HSE06 gives MgCd<sub>2</sub>Te<sub>3</sub> (Imm2) (temperature: 300) a lattice thermal conductivity along c at 300 K by the Boltzmann equation in HSE06 of 5.53 W/(m K).
r2SCAN gives the (010) surface of Gd2Co2Zn (Immm) a surface energy of 1.20 J/m².
r2SCAN+rVV10 predicts that NaAgCl<sub>4</sub> (P2<sub>1</sub>/c) has a volume of 24.0 Å³ per atom.
PBEsol predicts that CuCdGaS<sub>3</sub> (C222<sub>1</sub>) (carriers: holes, per-atom: 0.05) has a superconducting temperature with 0.05 holes per atom of 0.0 K, a superconducting temperature by anisotropic theory with 0.05 holes per atom of 0.0 K, an electron-phonon coupling λ with 0.05 holes per atom of 0.15 and a logarithmic mean energy of the phonons that couple with 0.05 holes per atom of 14.4 meV.
HSE06 gives Rb<sub>2</sub>KCrCl<sub>6</sub> (Fm-3m) a formation energy of -1.85 eV per atom.
phonons alone in r2SCAN, at 300 K gives Mg5Rh6Ge (Immm) a mean free path of electrons at 300 K in r2SCAN, with any correction for spin-orbit coupling of 19.1 nm and a phonon-limited resistivity at 300 K of 6.43 μΩ cm.
r2SCAN predicts that terbium gallium borate (R32) (remark: 4f levels left out) has a theoretical band gap of 5.53 eV.
r2SCAN gives TiP-type zirconium monophosphide a shear modulus of 86 GPa and a Young's modulus of 215 GPa.
r2SCAN+rVV10 predicts that the (12-38) surface of Nb6MoRu (R-3m) has a surface energy of 3.05 J/m².
r2SCAN+rVV10 predicts that BiSb2Te3 (P-3m1) (remark: only rough, in a semimetal) has a ratio of the second-greatest to the greatest of the three principal plasma energies of 1.
Experimentally, CuGaO2 (R-3m) has a highest zone-centre phonon of 729 cm⁻¹ (rhombohedral delafossite, Raman spectroscopy). r2SCAN predicts that α-copper(I) gallium oxide has a least Grüneisen parameter of a zone-centre line above 50 cm⁻¹ of -0.10, a highest zone-centre line's Grüneisen parameter of 1.18, a highest zone-centre line's slope with pressure of 5.15 cm⁻¹ per GPa, a highest vibration at Γ, without the longitudinal shift of 722 cm⁻¹, a slope with pressure of the highest Raman-active line of 5.15 cm⁻¹ per GPa and a bulk modulus under hydrostatic pressure of 165 GPa.
In the lab, PbBi2Te4 (R-3m) shows a formation enthalpy of -150 kJ/mol. HSE06+D3 gives PbBi2Te4 (R-3m) a formation energy of -0.31 eV per atom.